First-principles data

InGa2Se3, sheet by DFT-LDA (remark: doubtful) => ionization potential 6.0 eV
Al3PAs2 [No. 119], (100) facet, t_film = 7.9 Å by HSE06@PBE => ionization potential 5.9 eV
CrSiTe3 [R-3], sheet, 2 layers by DFT-LDA => ionization potential 5.2 eV
YScInN3 [No. 44], (010) facet, t_film = 7.0 Å by GGA-PBEsol => ionization potential 3.9 eV
BiSbBr6, ultrathin sheet by GGA-PBE => ionization potential 6.9 eV
NaBaP [No. 189], (10-10) facet, t_film = 13.6 Å by r²SCAN => ionization potential 2.4 eV
B2NP [No. 160], (11-20) facet, t_film = 7.2 Å by GGA-PBE => ionization potential 5.0 eV
In2GaAs2Sb [No. 44], (100) facet, t_film = 4.3 Å by GGA-PBEsol => ionization potential 5.0 eV
Mg2SnSiN4 [I-4], (100) surface, 4.7 Å film by r2SCAN+D3(BJ) => ionization potential 4.5 eV
Mg2PBr [R3m], (11-20) surface, 8.5 Å film by PBE0@PBE => ionization potential 6.1 eV
SiCO4, (010) film, about 8 Å thick (on the ordered crystal's own axes) by MS2 => ionization potential 8.7 eV
wurtzite InN [P63mc], (11-20) surface, 9.0 Å film by GGA-PBEsol => ionization potential 5.4 eV
double perovskite Ba2ZnMoO6, (110) facet, t_film = 8.7 Å by WC => ionization potential 5.3 eV
lead(II) sulfide (PbS), (001)-cut slab, with a thickness of about 12 Å by rVV10 => ionization potential 4.4 eV
tetragonal SrTiO3 [I4/mcm], (100) surface, 8.2 Å film by r²SCAN => ionization potential 6.4 eV [measured: SrTiO3 (cubic perovskite, Pm-3m): ionisation energy 7.5 eV ((001) face, photoelectron spectroscopy)]
I-copper tungsten sulfide, ultrathin sheet, 2 monolayers by r2SCAN+rVV10 => ionization potential 5.9 eV
diamond cubic silicon, (001) facet, H-terminated 8.2 Å slab by AM05 => ionization potential 5.1 eV
cubic cadmium telluride [No. 216], (110) facet, t_film = 18.4 Å by GGA-PBEsol => ionization potential 5.2 eV [measured: ionisation energy 5.78 eV ((110) face)]
ordered Sn0.25Ge0.75 [No. 160], (11-20) facet, H-terminated 6.4 Å slab by DFT-LDA => ionization potential 4.7 eV
InGaNAs [No. 160], (11-20) facet, t_film = 5.7 Å by GGA-PBE => ionization potential 5.0 eV
corundum-type gallium(III) oxide, (0001) facet, t_film = 9.0 Å by HSE06@PBE => ionization potential 8.2 eV
ordered W0.5Mo0.5Te2 [No. 51], ultrathin sheet, 3 monolayers by GGA-PBEsol => ionization potential 4.8 eV
ordered AlP0.5As0.5 [No. 31], (100) facet, t_film = 7.9 Å by GGA-PBEsol => ionization potential 5.6 eV
K2PtF6 [P-3m1], (10-10) surface, 5.1 Å film by HSE06@PBE => ionization potential 7.1 eV